DFT results

compound & space group & system & method & remark & calculated bandgap energy [eV] & observed \\
\hline
nitronium nitrate (N$_{2}$O$_{5}$) & - & at a pressure of 0.5 GPa & GW (G0W0 from HSE06) & - & 6.07 & - \\
Mg$_{4}$SrGe$_{3}$ & #123 & - & revTPSS & - & 0.00 & - \\
LuSrF$_{5}$ & #71 & - & vdW-DF-cx & - & 5.89 & - \\
tetragonal perovskite NbKO$_{3}$ & - & - & PBEsol & - & 1.56 & - \\
PtSnNbTe$_{6}$ & #146 & ε$_{biax}$ = +1% in the (0001) plane & v2-sregTM & - & 0.00 & - \\
GaInB$_{5}$Sb$_{7}$ & #160 & - & HSE06 & - & 0.00 & - \\
Ni7Pb & P-6m2 & - & PBEsol+SOC & - & 0.00 & - \\
WY$_{6}$O$_{12}$ & #148 & uniaxially strained by +2% along [0001] & HSE12s & doubtful: the step to a band edge, which was taken from another method's bands, may not hold here & 4.79 & - \\
Ge2SSe & Pmn21 & +1.6% biaxial strain in the (010) plane, other dimensions held & rev-vdW-DF2 & - & 1.09 & unstrained Ge2SSe (alloy, Pnma): band gap = 1.28 eV (optical absorption) \\
C$_{2}$H$_{4}$N$_{4}$ & #9 & - & HSE06+D3(BJ) & - & 6.52 & - \\
Eu2STe & Pmc21 & - & HLE17 & - & 1.69 & - \\
ZnLiRbTe$_{2}$ & #119 & using the KLiZnTe$_{2}$ cell parameters & DD-RSH-CAM & - & 2.97 & - \\
Sn$_{7}$Fe$_{7}$F$_{34}$ & #12 & using the Fe$_{7}$Pb$_{7}$F$_{34}$ cell parameters & r2SCAN & doubtful: the gap is so narrow that the bands may be crossed or inverted & 0.13 & - \\
Al$_{5}$N$_{2}$P$_{2}$Bi & #119 & - & LDA & - & 0.00 & - \\
Ga2SiSe & I-42d & - & SCAN0 & - & 2.58 & - \\
ordered Sn$_{0.5}$Si$_{0.5}$N & #46 & at a pressure of 5 GPa & evGW0@PBEsol & - & 0.95 & - \\
FeLuSi & #62 & - & HSE06 & - & 0.00 & - \\
hexagonal diamond Si & P63/mmc & -2.4% biaxial strain in the (11-20) plane & HSEsol & - & 0.30 & unstrained Si (4-layer polytype, P63/mmc): band gap = 1.2 eV (optical transmission) \\
BiSnAg & #107 & - & rVV10 & - & 0.00 & - \\
Mn$_{3}$CdSe$_{2}$Te$_{2}$ & #160 & at a pressure of 2 GPa & HSE06 & not the ground state; doubtful & 0.95 & - \\
Gd$_{2}$CN$_{2}$O$_{2}$ & #164 & ε$_{biax}$ = +1.6% in the (0001) plane & DSH & - & 5.73 & - \\
Cs3RbOI2 & Immm & +2% biaxial strain in the (001) plane, other dimensions held & HSE06 & - & 2.02 & - \\
ordered SnSe$_{0.5}$Te$_{0.5}$ & #8 & +1% [100] uniaxial strain, lateral dimensions fixed & HSE06 & - & 0.65 & - \\
AlNi$_{2}$Mg & #225 & - & HSE06 & - & 0.00 & - \\
MoWN4 & P-6m2 & +3% biaxial strain in the (11-20) plane & MS-PBEl & - & 0.85 & - \\
MoTa$_{4}$Se$_{10}$ & #8 & - & HSE06+D3(BJ) & doubtful & 0.21 & - \\
V$_{2}$Ca$_{2}$N$_{3}$ & #12 & - & PBEsol+DMFT & - & 0.00 & - \\
A15 AuV$_{3}$ & - & +2% [110] uniaxial strain, lateral dimensions fixed & BLYP & - & 0.00 & unstrained AuV3 (A15, Pm-3n): band gap = 0 eV (a metal, no gap) \\
AgCd2GaS2Se2 & Cm & - & HSE06 & - & 0.99 & - \\
C6H18SSi2 & C2/c & at 8 GPa & PBEsol+D3(BJ) & - & 4.57 & - \\
GaAl3As2P2 & Pm & -4.5% uniaxial strain along [010], other dimensions held & rev-vdW-DF2 & - & 1.09 & - \\
ZrTiS4 & C2/m & - & LDA+U & - & 0.41 & - \\